First-principles data

crystal, space group, method, atomic volume [Å^3/atom], observed
iron sesquioxide, "P6/mmm, no. 191", DFT (PBE), 22.9, Fe2O3 (R-3c): volume 10.06 Å³/atom (diffraction)
Cl6GdKRb2, "Fm-3m, no. 225", r2SCAN meta-GGA, 35.0, -